Simulation summary

tetragonal BaAg2Si2 (space group I4/mmm) by PBEsol+D3(BJ) → density of states within about 0.2 eV of the Fermi level 0.353 states/eV per atom
monoclinic Cu5Ge (space group C2/m) by WC → density of states within about 0.2 eV of the Fermi level 0.308 states/eV per atom
Al5Ga (space group Cmmm) by PBEsol → density of states within about 0.2 eV of the Fermi level 0.415 states/eV per atom
Au (space group Fm-3m), +3% biaxial strain in the (111) plane by r²SCAN → density of states within about 0.2 eV of the Fermi level 0.271 states/eV per atom, mean Fermi velocity 14.33 10⁵ m/s, Drude plasma energy (mean over directions) 9.084 eV, Drude plasma energy (in the basal plane) 9.011 eV, Drude plasma energy (along c) 9.228 eV, resistivity times mean free path, ρλ (mean over directions) 8.608 10⁻¹⁶ Ω m² [lab value: unstrained Au (Fm-3m): plasma energy 9 eV, plasma energy 9.03 eV (Drude fit by eye to infrared optical constants), plasma energy 8.45 eV (Drude fit to optical data)]
trigonal TiSeTe (space group P3m1), at the lattice parameters of MnSeTe by r²SCAN+rVV10 → density of states within about 0.2 eV of the Fermi level 0.386 states/eV per atom, mean Fermi velocity 2.630 10⁵ m/s
orthorhombic NiRh2 (space group Immm) by HSE06 → density of states within about 0.2 eV of the Fermi level 1.076 states/eV per atom, mean Fermi velocity 3.706 10⁵ m/s
orthorhombic VRu2 (space group Immm), +1.6% biaxial strain parallel to (100) by MS2 → density of states within about 0.2 eV of the Fermi level 1.283 states/eV per atom, mean Fermi velocity 3.310 10⁵ m/s
cubic Ti4O (space group Pm-3m) by PBEsol → density of states within about 0.2 eV of the Fermi level 0.771 states/eV per atom, shear modulus (Hill average) 87.54 GPa, Young's modulus (Hill average) 222.7 GPa, elastic constant C11 261.9 GPa, elastic constant C12 113.4 GPa, elastic constant C44 97.73 GPa
cubic Hf2MnRu (space group Fm-3m) by r²SCAN → density of states within about 0.2 eV of the Fermi level 0.754 states/eV per atom, mean Fermi velocity 3.932 10⁵ m/s, spin polarisation near the Fermi level -67.13 %, largest spin moment on one atom 0.793 μB
tetragonal Zr2Ti2SnSb (space group I4mm) by PBEsol → density of states within about 0.2 eV of the Fermi level 0.832 states/eV per atom, shear modulus (Hill average) 55.85 GPa, Young's modulus (Hill average) 145.5 GPa, elastic constant C11 160.7 GPa, elastic constant C12 108.8 GPa, elastic constant C13 88.32 GPa
PdAgO2 (space group Pmmm), +1% biaxial strain in the (001) plane by LDA → density of states within about 0.2 eV of the Fermi level 0.423 states/eV per atom, mean Fermi velocity 3.297 10⁵ m/s
orthorhombic Al4N3As (space group Pmm2) by r²SCAN+SOC → density of states within about 0.2 eV of the Fermi level 0.096 states/eV per atom